Calculated properties

Formula; Symmetry; System; Theory; Remark; Result; measured
SnBiSbS₄; R3m; 2D slab, 1-layer slab; rVV10; doubtful; E_vac − E_VBM 6.07 eV; -
AlIn; P4/mmm; -; PBE; -; cell volume per atom 22.3 Å^3/atom; -
rutile VO₂; P4₂/mnm; -; r2SCAN; -; net magnetic moment μ 0.33 Bohr magnetons per atom; -
aluminum indium nitride AlInN₂; R3m; (112̄0) face, t_film = 9.9 Å; PBE; doubtful: it includes the strain energy of another functional's geometry; surface formation energy 1.34 J/m2; -
ruthenium nickel silicide RuNiSi₂; P4/mmm; (110) face, t_film = 6.2 Å; SevenNet-l3i5 (machine-learned potential); -; surface formation energy 1.13 J/m2; -
LaOI; P4/nmm; -; MACE-MPA-0+D3(BJ) (machine-learned potential); -; "elastic constant C44 24.22 GPa; ν_VRH 0.201"; -
intermetallic NbMo₂; P3̄m1; -; r2SCAN; -; density of states within about 0.4 eV of the Fermi energy 0.537 states/eV per atom; -
indium aluminum antimonide InAlSb₂; R3m; Pb substitutional on Al (Pb_Al), 1 of 7 replaced; PBEsol; doubtful; "total magnetic moment per cell 0.145 μ_B; maximum spin magnetic moment on a single atom 0.010 μ_B"; -
yttrium gallium tin arsenide Y₂GaSn₂As; Amm2; (010) face, t_film = 4.4 Å; PBEsol; -; work function φ 3.38 eV; -
SiC; P3m1; P substitutional on C (P_C) (site 5 of 5), 1 of 20 replaced; LAK; doubtful; "total magnetic moment per cell 0.250 μ_B; maximum spin magnetic moment on a single atom 0.016 μ_B"; -
yttrium aluminum nitride YAl₃N₄; P3m1; (112̄0) face, t_film = 4.9 Å; HSE06; -; electron affinity (EA) 2.38 eV; -
Sb₄Te₅Se; P1; Cl substitutional on Te (Cl_Te) (site 2 of 5), 1 of 20 replaced; PBEsol; -; "unit cell dimension a 4.252 Å; unit-cell edge length b 7.337 Å; lattice parameter c 10.17 Å; average nearest-neighbor distance at the 3-coordinate dopant site 2.936 Å; ΔV/V (per-atom volumes) 0.510 %"; -
Bi₂O₂Se (101) surface; I4/mmm; t_film = 7.4 Å; r2SCAN; doubtful: it includes the strain energy of another functional's geometry; surface formation energy 0.43 J/m2; -
SiO₂; P6₃22; -; PBE; -; "unit cell dimension a 5.113 Å; lattice parameter c 8.629 Å"; a = 5.01 Å (β-tridymite (intermediate))
gallium aluminum antimonide GaAl₄Sb₅; Imm2; (100) face, t_film = 8.7 Å; r2SCAN; -; electron affinity (EA) 4.05 eV; -
scandium aluminum nitride Sc₃Al₂N₅; C2/m; -; MACE-MPA-0 (machine-learned potential); -; ΔE_f -1.59 eV/atom; -
Zr2O2TeS; P21; -; PBE; -; "density ρ 5.966 g/cc; mean nearest-neighbor separation 2.311 Å; unit cell dimension a 5.916 Å; unit-cell edge length b 5.910 Å; lattice parameter c 5.958 Å; cell angle beta (conventional cell) 91.48 °"; -
indium aluminum gallium nitride In₃Al₂GaN₆; Cm; -; PBEsol+D3; -; electron effective mass m* 0.12 mₑ; -
tantalum niobium silicide Ta₂NbSi₆; C222; -; PBE; -; density of states within about 0.2 eV of the Fermi energy 0.371 states/eV per atom; -
Hf₂S₃Se; Cm; -; PBE+D3(BJ); -; ΔE_f -1.61 eV/atom; -
L21 Co₂FeSi; -; neutral Si on the Fe site (Si_Fe), 32-atom simulation cell; PBE; -; "average outward breathing displacement of the defect's nearest neighbours -0.048 Å; maximum atomic displacement in the host lattice 0.048 Å"; -
SnGe₂SiO₈; Pmmm; -; r2SCAN; -; electron effective mass m* 0.25 mₑ; -
alpha-Bi₂Se₃; -; 2D slab, 1-layer slab; PBEsol+D3; -; cleaving energy 0.46 J/m2; -
intermetallic Cu₃Sn; P6₃/mmc; -; PW91; -; density of states within about 0.4 eV of the Fermi energy 0.256 states/eV per atom; -
GeBi2Te4; R-3m; sheet, 1 layer; vdW-DF-cx; -; E_vac − E_VBM 5.27 eV; -
manganese zinc gallium nitride Mn₆ZnGaN₂; Fm3̄m; -; PBE; -; "density of states within about 0.4 eV of the Fermi energy 0.740 states/eV per atom; spin polarisation of the electronic states near the Fermi level -19.70 %; maximum spin magnetic moment on a single atom 1.270 μ_B"; -
magnesium cadmium zinc sulfide MgCdZn₂S₄; P3m1; (112̄0) face, t_film = 5.9 Å; PET-OMat-S (machine-learned potential); -; surface formation energy 0.39 J/m2; -
α-SnSe; -; 2D slab, 1-layer slab; HSE06@PBE; -; E_vac − E_VBM 4.60 eV; SnSe (orthorhombic (GeS-type, Pnma)): ionisation energy = 4.92 eV ((100) face, XPS secondary cut-off)
intermetallic HfZr; P6̄m2; -; PBE; -; ΔE_f 0.00 eV/atom; -
sodium aluminum telluride NaAlTe₂; Amm2; Bi substitutional on Te (Bi_Te) (4-fold site), 1 of 18 replaced; r2SCAN+rVV10; doubtful: it includes the strain energy of another functional's geometry; ΔE_sub 1.32 eV; -
intermetallic PdCu₃; R3̄m; (111) biaxial strain, ε_∥ = -1%; WC; -; density of states within about 0.4 eV of the Fermi energy 0.369 states/eV per atom; -
Nb₂CN; Imm2; neutral native C interstitial (Cᵢ), 32-atom cell, chemical potentials of the pure elements; SevenNet-0 (machine-learned potential); -; formation energy 1.73 eV; -